Computed values

At the revPBE level, perite BiPbO2Cl shows a ΔE_f of -1.2 eV per atom.
At the HSE06+D3 level, In2BP3O12 (No. 176) shows an a of 8.162 Å and a lattice parameter c of 7.756 Å. In the lab, In2BP3O12 (P63/m) shows a = 8.17, c = 7.737 Å (293 K, diffraction).
According to vdW-DF2, hexagonal close-packed terbium has an elastic tensor component C33 of 78.0 GPa, an elastic tensor component C44 of 19.7 GPa and an elastic tensor component C66 of 22.2 GPa. Measurements on it find a C33 of 72.25 GPa (α, hcp, single crystal, 300 K, adiabatic) and a C44 of 21.75 GPa (α, close-packed hexagonal, single crystal, 300 K).
According to r2SCANh, marcasite-type RuP2 (Pnnm) has an a of 5.101 Å, a b-axis length of 5.888 Å and a lattice parameter c of 2.880 Å. Measurements on it find a = 5.117, b = 5.891, c = 2.871 Å (diffraction, on the paper's own axes).
At the HSE06 level, alpha-lithium iridate (No. 12) (remark: the highest of several in any direction) shows a Γ-point LO phonon wavenumber of 679 cm-1.
According to r2SCAN+rVV10, o-terbium manganite (remark: with HSE06's ε∞) has a highest zone-center phonon frequency with LO-TO splitting of 740 cm-1.
At the HSE06+D3 level, L12 trinickel aluminide shows a Ni spin magnetic moment m_s of 0.56 μB. In experiments on it, the ordered moment is 0.075 μB (cubic Cu3Au type (L1_2), for Ni, magnetisation).
According to HSEsol, CrF3 (chromium(III) fluoride) (No. 167) has a ΔE_f of -3.1 eV per atom. Experiment gives it a formation enthalpy of -265.2 kcal/mol (298 K).
According to MS2, beta-MgMoO4 (C2/m) has a V/N of 13 A^3/atom. In experiments on MgMoO4 (C2/m), the volume is 13.23 Å³/atom (293 K, diffraction).
At the OFR2 level, AuSe (gold monoselenide) (No. 12) shows a V/N of 24 A^3/atom. As measured, it has a volume of 23.02 Å³/atom (diffraction).
According to HSE06+D3, rock-salt hafnium nitride (No. 225) has an elastic tensor component C33 of 684 GPa, an elastic tensor component C44 of 136 GPa and an elastic tensor component C66 of 136 GPa. Experimentally, it has a C44 of 150 GPa (295 K, neutron scattering).
According to PBE0, LaTe3 (lanthanum tritelluride) (No. 63) has a Debye temperature T_D of 164 K. As measured, it has a Debye temperature of 180 K (from the low-temperature heat capacity, on a single crystal).
According to an optimally tuned hybrid with spin-orbit coupling, 1T-platinum disulfide (No. 164) (at the r2SCAN+rVV10 geometry) has a computed direct band gap of 1.46 eV.
According to PBE0, ZnCs2Ge3Se8 (No. 19) has a computed direct band gap of 3.17 eV. When it is measured, the band gap is 2.31 eV (orthorhombic).
According to r2SCAN-L, CdHgSBr (No. 65) has a V/N of 28 A^3/atom.
According to revTPSS, calcite-type vanadium borate has a ΔE_f of -2.4 eV per atom.
At the optB88-vdW level, Cu3Pt (No. 221) shows an a of 3.729 Å. In experiments on it, a = 3.682 Å (ordered Cu3Au type).
At the B3LYP level, 3C-SiC (F-43m) shows a computed E_g of 3.0 eV. In experiments on it, the band gap is 2.36 eV (3C, 298 K).
According to r2SCAN+D4, chalcopyrite lithium gallium telluride (No. 122) has a V/N of 30 A^3/atom.
According to PBE, cubic zinc telluride has a highest zone-center phonon frequency with LO-TO splitting of 194 cm-1 and a Γ-point LO phonon wavenumber of 194 cm-1. In the lab, it shows a zone-centre LO phonon of 205 cm⁻¹ (zincblende, 300 K).
According to r2SCANh, Mg10Si3O18H4 (No. 34) has an orientation-averaged shear modulus G of 102 GPa, an orientation-averaged Young's modulus of 251 GPa, an orientation-averaged Poisson's ratio of 0.231, an elastic tensor component C11 of 289 GPa, an elastic tensor component C12 of 71.1 GPa and an elastic tensor component C13 of 97.5 GPa. As measured, Mg10Si3O18H4 (superhydrous B, Pnnm) has a shear modulus of 96.99 GPa (Hill average of single-crystal elastic constants) and a Poisson's ratio of 0.24 (Hill average of single-crystal elastic constants).
According to vdW-DF3-opt2, mullite-type Fe4Bi2O9 (remark: in its own antiferromagnetic order) has a net magnetic moment μ of 0.0 μB/atom.
At the r2SCAN level, Ca4LaO(BO3)3 (lanthanum calcium oxyborate) (No. 8) shows a computed direct band gap of 4.95 eV.
At the PBE0 level, rock-salt zirconium carbide (No. 225) shows an elastic tensor component C33 of 500 GPa, an elastic tensor component C44 of 177 GPa and an elastic tensor component C66 of 177 GPa. When it is measured, the C44 is 159.3 GPa (single crystal, 298 K, carbon-deficient, ZrC0.89 to ZrC0.94).